When unstrained BiSe (Fm-3m) is measured, the volume is 26.87 Å³/atom (diffraction). With SevenNet-l3i5+D3(BJ) (machine-learned potential), we obtain for nevskite (BiSe) in P$\bar{3}$m1 (+1.5% axial strain in the [1$\bar{1}$00] direction) a cell volume per atom of 29.3 Å³ per atom.
Calculations on Ba$_{3}$Mg$_{6}$Pt$_{3}$Ag$_{2}$Au in Fmm2 (under biaxial strain of +3% in the (010) plane) with PET-OMAD-S (machine-learned potential) yield a cell volume per atom of 24.4 Å³ per atom.
With r2SCAN meta-GGA, we obtain for Ag$_{5}$BiO$_{5}$ in C2/m (under biaxial strain of +0.8% in the (001) plane) a cell volume per atom of 14.7 Å³ per atom.
With DFT-LDA, we obtain for RuCl₂F₆ in R3̄, rhombohedral a cell volume per atom of 14.0 Å³ per atom.
Calculations on Ti$_{3}$Co$_{8}$Al in P3m1 with r2SCAN meta-GGA (remark: doubtful) yield a cell volume per atom of 12.3 Å³ per atom.
Calculations on Li7Mn5O12 in P2/m with MACE-MPA-0 (machine-learned potential) yield a cell volume per atom of 9.2 Å³ per atom.
With DFT (PBEsol), we obtain for PdIrNi₂Ge₂ in P6̄m2, hexagonal a cell volume per atom of 13.2 Å³ per atom.
Calculations on In$_{2}$AlGaSe$_{4}$ in P1 (under biaxial strain of +1.6% in the (010) plane) with DFT (PBEsol) yield a cell volume per atom of 26.2 Å³ per atom.
With DFT (PBEsol), we obtain for MgRuCuZn in Pmmm (+3.6% biaxial strain in the (001) plane) a cell volume per atom of 14.1 Å³ per atom.
Calculations on TaSi$_{3}$CGe$_{3}$ in P3m1 with PET-OMAD-S (machine-learned potential) yield a cell volume per atom of 18.5 Å³ per atom.
With SOGGA11, we obtain for Ru$_{3}$ZnSi$_{2}$ in P4/mmm (at 9 gigapascals) a cell volume per atom of 12.6 Å³ per atom.
With PET-OMat-S (machine-learned potential), we obtain for RhNi$_{6}$Ag in P4/mmm a cell volume per atom of 12.1 Å³ per atom.
With GFN1-xTB (tight binding), we obtain for Al4GaNP4 in Imm2 (+2% uniaxial strain along [001]) a cell volume per atom of 19.9 Å³ per atom.
With DFT (PBEsol), we obtain for Ba$_{6}$Au$_{3}$Sb$_{2}$As in C2/c a cell volume per atom of 32.1 Å³ per atom.
With r2SCAN meta-GGA, we obtain for LiTaOsSn in F$\bar{4}$3m a cell volume per atom of 15.8 Å³ per atom.
Calculations on Y$_{2}$H$_{2}$BrI$_{3}$ in P$\bar{3}$m1 (P$\bar{3}$m1 site ordering, fraction of unlike pairs = 5%) with rev-vdW-DF2 yield a cell volume per atom of 25.1 Å³ per atom.
Experimentally, unstrained TiO2 (Pbca) has a volume of 10.72 Å³/atom (diffraction). With GFN1-xTB (tight binding), we obtain for brookite TiO2 in Pbca (-0.75% biaxial strain in the (001) plane) a cell volume per atom of 9.5 Å³ per atom.
Calculations on NbMo2Ru3 in P-6m2 with r2SCAN meta-GGA yield a cell volume per atom of 14.9 Å³ per atom.
Calculations on HfZrNb4Mo2C6 in Pm with HSE06 hybrid DFT yield a cell volume per atom of 12.3 Å³ per atom.
Calculations on Cs$_{2}$Li$_{2}$RhO$_{4}$ in Immm (under biaxial strain of +3% in the (001) plane) with r2SCAN meta-GGA yield a cell volume per atom of 16.9 Å³ per atom.
When PdSe2 (Pbca) is measured, the volume is 21.20 Å³/atom (diffraction). Calculations on PdSe2 in Pa-3 with AM05 yield a cell volume per atom of 19.4 Å³ per atom.
Calculations on cubic K3ScF6 in Fm-3m with HSE06 hybrid DFT yield a cell volume per atom of 18.4 Å³ per atom.
With HSE06 hybrid DFT, we obtain for Ge3Si3N8 in R3 a cell volume per atom of 10.3 Å³ per atom.
Measurements on Ba2UP2O10 (C2/m) find a volume of 15.35 Å³/atom (293 K, diffraction). Calculations on Ba₂UP₂O₁₀ in C2/m, monoclinic with PET-MAD-S 1.6 (machine-learned potential) yield a cell volume per atom of 15.6 Å³ per atom.
Calculations on Ta$_{3}$Pd in Cmmm with r2SCAN meta-GGA yield a cell volume per atom of 17.1 Å³ per atom.
Calculations on CsHg$_{2}$TlTe$_{4}$ in I222 with r2SCAN meta-GGA yield a cell volume per atom of 42.4 Å³ per atom.
With DFT (PBE), we obtain for Sm$_{3}$Cr$_{4}$Ge$_{4}$ in Immm a cell volume per atom of 20.2 Å³ per atom.
With DFT (PBEsol), we obtain for WMoIrCu in Pmm2 (+2% uniaxial strain along [010]) a cell volume per atom of 14.3 Å³ per atom.
Calculations on BaInSiF in P4/nmm with DFT (PBEsol) yield a cell volume per atom of 23.0 Å³ per atom.
Calculations on Zn₂MnWO₆ in P2₁/c, monoclinic with DFT (PBEsol) yield a cell volume per atom of 10.5 Å³ per atom.
With MACE-MPA-0+D3(BJ) (machine-learned potential), we obtain for In$_{2}$Sc$_{3}$GaN$_{6}$ in Pm a cell volume per atom of 11.4 Å³ per atom.
Calculations on CdHgZn$_{2}$Te$_{4}$ in Cm (under biaxial strain of +1% in the (001) plane) with Stillinger-Weber (force field) yield a cell volume per atom of 31.3 Å³ per atom.